With GGA-PBE, we obtain for lithium hydrosulfide (space group Pmc21) a cell parameter a of 6.165 angstrom, a b of 3.940 angstrom, a c-axis length of 7.878 angstrom, a theoretical density of 1.389 g cm⁻³ and an average nearest-neighbor distance of 1.733 angstrom. In experiments on it, a = 6.149, b = 3.938, c = 7.834 Å (diffraction, on the paper's own axes). In experiments on LiHS (P42/mmc), the density is 1.38 g/cm³.
With GGA-PBEsol, we obtain for TiO2-II (space group Pbcn) (-1% uniaxial strain along [001]) a cell parameter a of 4.557 angstrom, a b of 5.509 angstrom, a c-axis length of 4.830 angstrom, a theoretical density of 4.375 g cm⁻³, an average nearest-neighbor distance of 1.864 angstrom and a shortest Ti–neighbor distance in the first coordination shell of 1.864 angstrom. As measured, TiO2 (Pbcn) has a = 4.531, b = 5.501, c = 4.906 Å (powder, on the paper's own axes). As measured, unstrained TiO2 (α-PbO2 type, orthorhombic, Pbcn) has a density of 4350 kg/m³ (theoretical (X-ray) density).
Calculations on ordered Sn0.0625Ge0.0625Si0.875 (space group P-4m2) with GGA-PBE yield a cell parameter a of 7.865 angstrom, a c-axis length of 5.546 angstrom, a theoretical density of 2.829 g cm⁻³ and an average nearest-neighbor distance of 2.389 angstrom.
With GGA-PBEsol, we obtain for Cs2NaInI6 (space group P4/mmm) a cell parameter a of 6.008 angstrom, a c-axis length of 12.02 angstrom, a theoretical density of 4.458 g cm⁻³, an average nearest-neighbor distance of 3.131 angstrom, a shortest In–neighbor distance in the first coordination shell of 2.787 angstrom and a maximum first-shell In–neighbour separation r_max of 3.004 angstrom.
With PBE+U, we obtain for Ba4Sc2Fe2O9 (space group Fmmm) a cell parameter a of 8.325 angstrom, a b of 8.542 angstrom and a c-axis length of 16.04 angstrom.
Calculations on tetragonal indium monotelluride (space group I4/mcm) with GGA-PBE yield a cell parameter a of 8.596 angstrom, a c-axis length of 7.198 angstrom, a theoretical density of 6.054 g cm⁻³, an average nearest-neighbor distance of 3.038 angstrom, a shortest Te–neighbor distance in the first coordination shell of 2.851 angstrom and a maximum first-shell Te–neighbour separation r_max of 2.851 angstrom. In experiments on InTe (I4/mcm), a = 8.437, c = 7.139 Å (TlSe type, tetragonal) and the density is 6.29 g/cm³ (tetragonal).
Calculations on AgCu2Sn (space group R-3m) with r²SCAN yield a cell parameter a of 4.475 angstrom, a c-axis length of 21.88 angstrom, a theoretical density of 9.286 g cm⁻³, an average nearest-neighbor distance of 2.669 angstrom, a shortest Sn–neighbor distance in the first coordination shell of 2.647 angstrom and a maximum first-shell Sn–neighbour separation r_max of 3.288 angstrom.
Calculations on Ru2IrNiSi8 (space group P2/m) (under biaxial strain of +1% in the (001) plane) with r²SCAN yield a cell parameter a of 6.889 angstrom, a b of 3.951 angstrom, a c-axis length of 6.832 angstrom, a theoretical density of 6.425 g cm⁻³, an average nearest-neighbor distance of 2.380 angstrom and a shortest Si–neighbor distance in the first coordination shell of 2.333 angstrom.